With r2SCAN, we obtain for Ba₂Te (Pnma) a bulk modulus of 16 GPa.
With rev-vdW-DF2, we obtain for Bi2O2(C2O4) (I-42m) a formation energy of -1.2 eV per atom.
Calculations on tetragonal MoB with r2SCAN yield a root-mean-square Fermi velocity of 6.32 10⁵ m/s, a plasma frequency along a of 5.92 eV, a plasma frequency along b of 5.92 eV and a plasma frequency along c of 4.78 eV.
When BaTeF6 (Fdd2) is measured, the volume is 16.11 Å³/atom (diffraction). Calculations on BaTeF₆ (Cm) with r2SCAN yield a volume of 16 Å³ per atom.
Calculations on GeIr₂S₃(10-1) surface (P2₁) with r2SCAN+rVV10 yield a surface energy of 1.4 J/m².
With the Boltzmann equation for a metal (on r2SCAN's electron-phonon coupling, with PBEsol's spin-orbit correction), we obtain for TaReSi₄ (P4/mmm) (spin-orbit: if heavy) a phonon-limited resistivity at 300 K in r2SCAN, with any correction for spin-orbit coupling of 24.18 μΩ cm, a phonon-limited resistivity at 300 K along the best direction in r2SCAN, with any correction for spin-orbit coupling of 17.16 μΩ cm, a ratio of the highest to the lowest resistivity by direction in r2SCAN, with any correction for spin-orbit coupling of 1.77, a mean free path of electrons at 300 K in r2SCAN, with any correction for spin-orbit coupling of 9.4 nm, a Drude lifetime of the electrons at 300 K of 14.1 fs and a resistivity at 300 K of a square wire 8 nm wide in r2SCAN, with any correction for spin-orbit coupling of 23.1 μΩ cm.
Calculations on MgHfZrN3 (Imm2) with r2SCAN yield a least plasma energy over polarisations of 4.27 eV, a ratio of the second-greatest to the greatest of the three principal plasma energies of 0.87, a share of sunlight that a flat surface absorbs of 47 %, a transmittance of daylight through a film 10 nm thick of 74 %, a plasmonic quality −ε1/ε2 at 633 nm of 0.00 and a reflectance at 633 nm of 37 %.
With r2SCAN, we obtain for Na₂IrTaO₆(001) surface (P2₁/c) a surface energy of 1.2 J/m².
With r2SCAN+rVV10, we obtain for Cu₂TiSe₃ (C222) a shear modulus of 17 GPa and a Young's modulus of 43 GPa.
Calculations on the (012) surface of Ni3Si2 (P21/m) (no spin) with r2SCAN yield a surface energy of 1.8 J/m².
With r2SCAN+rVV10, we obtain for TmAgPo₂ (P-3m1) a bulk modulus of 53 GPa.
With r2SCAN, we obtain for ordered MgSe₀.₅S₀.₅ (Pna2₁) a volume of 24 Å³ per atom.
With r2SCAN+rVV10, we obtain for CdGaAsS (I212121) a volume of 24 Å³ per atom.
With Boltzmann equation in r2SCAN+rVV10, with Mg's mass set to 1, we obtain for MgBeC (P4/nmm) (temperature: 300, mass of: Mg, mass: 1.0) a share of the lattice thermal conductivity that is tunnelling between modes at 300 K by the Boltzmann equation in r2SCAN, with one element's mass changed of 0.32 %, a share of the heat-carrying phonons' scattering that is by four-phonon collisions at 300 K by the Boltzmann equation in r2SCAN, with one element's mass changed of 16.3 %, a free path beyond which half of the heat is carried at 300 K by the Boltzmann equation in r2SCAN, with one element's mass changed of 42.0 nm, a lattice thermal conductivity along a at 300 K by the Boltzmann equation in r2SCAN, with one element's mass changed of 66.25 W/(m K), a lattice thermal conductivity along b at 300 K by the Boltzmann equation in r2SCAN, with one element's mass changed of 66.25 W/(m K) and a lattice thermal conductivity along c at 300 K by the Boltzmann equation in r2SCAN, with one element's mass changed of 25.70 W/(m K).
With HSE06+D3, we obtain for NaGeN (R3m) a formation energy of -0.3 eV per atom.
With Boltzmann equation in r2SCAN+U, we obtain for Tm₂CrSbO₇ (Imma) (temperature: 300) (remark: without scattering by spins) a mean lattice thermal conductivity in r2SCAN+U at 300 K of 2.37 W/(m K), a lattice thermal conductivity in its worst direction at 300 K by the Boltzmann equation in r2SCAN+U of 2.12 W/(m K) and a ratio of the best direction's lattice thermal conductivity to the worst's at 300 K by the Boltzmann equation in r2SCAN+U of 1.28.